First-principles data

AsGaSe2Te (R3m); PBE+D3(BJ); volume: 23.6 Å³ per atom
BaSrO2 (P4/mmm), at 12 GPa; AM05; volume: 17.1 Å³ per atom
PbZrO3 (lead zirconate) (Amm2); PBE; volume: 14.9 Å³ per atom [expt.: volume 14.36 Å³/atom (diffraction)]
ReO3-type tungsten trioxide, -1.6% biaxial strain in the (111) plane; PET-OMAD-S (machine-learned potential); volume: 13.6 Å³ per atom [expt.: unstrained WO3 (P21/c): volume 13.22 Å³/atom (diffraction)]
ScYAl2N4 (P2/m), on the lattice of ScInAl2N4; PET-MAD-S 1.6 (machine-learned potential); bulk modulus: 252 GPa
Au2NiSn (Fm-3m); PBEsol; volume: 16.5 Å³ per atom
TiSiC2 (P3m1), -0.5% uniaxial strain along [0001]; PBE; energy relative to the unstrained cell: 0.133 meV/atom; uniaxial stress, positive in tension: -0.722 GPa
WMoS3Se (P3m1), +2% biaxial strain in the (0001) plane, other dimensions held; PBE+D3(BJ) (remark: without LO-TO splitting); highest zone-center phonon frequency: 434 cm⁻¹
LiScSTe (Pmm2); PET-OMat-S (machine-learned potential); lowest optical phonon at the zone centre (negative if imaginary): 74.82 cm⁻¹
W3ReS4Se4 (P3m1), at 4 GPa; r²SCAN+rVV10; density of states within about 0.4 eV of the Fermi level: 0.216 states/eV per atom
In4TeSeS2, sheet; r2SCAN (remark: doubtful); electron affinity: 4.11 eV
MoSnS4 (P2/m); rVV10; lowest optical phonon at the zone centre (negative if imaginary): -82.83 cm⁻¹